Within HSE06 hybrid DFT, Mg₂SnSiP₄ in I4̄, tetragonal (remark: without LO-TO splitting) is found to have a top zone-centre optical mode of 472 1/cm.
Within DFT (PBEsol), B2 CoFe in Pm3̄m, cubic (remark: without LO-TO splitting) is found to have a top zone-centre optical mode of 253 1/cm.
Within DFT (PBEsol), ZrNbAl in P6₃/mmc, hexagonal (remark: without LO-TO splitting) is found to have a top zone-centre optical mode of 349 1/cm.
T′-phase La₂CuO₄ (+1% biaxial strain parallel to (110)) was studied in DFT (PBEsol) (remark: without LO-TO splitting), where its top zone-centre optical mode equals 478 1/cm. Measurements on unstrained La2CuO4 (Cmce) find a highest zone-centre phonon of 684 cm⁻¹ (10 K, infrared reflectance with Kramers-Kronig analysis).
Within r2SCAN meta-GGA, PtPdGe4 in P4/mmm (remark: without LO-TO splitting) is found to have a top zone-centre optical mode of 209 1/cm.
RbK₂NaCl₄ in P2/m, monoclinic was studied in PET-MAD-S 1.6 (machine-learned potential) (remark: without LO-TO splitting), where its top zone-centre optical mode equals 185 1/cm.
La₂YFe₃Si₆ in C2/m, monoclinic (+2.25% shear deformation between [100] and [010]) was studied in DFT (PBEsol) (remark: without LO-TO splitting), where its top zone-centre optical mode equals 397 1/cm.
Within DFT (PBEsol), AcAlF₆ in R3̄m, rhombohedral (under 8 GPa) (remark: without LO-TO splitting) is found to have a top zone-centre optical mode of 640 1/cm.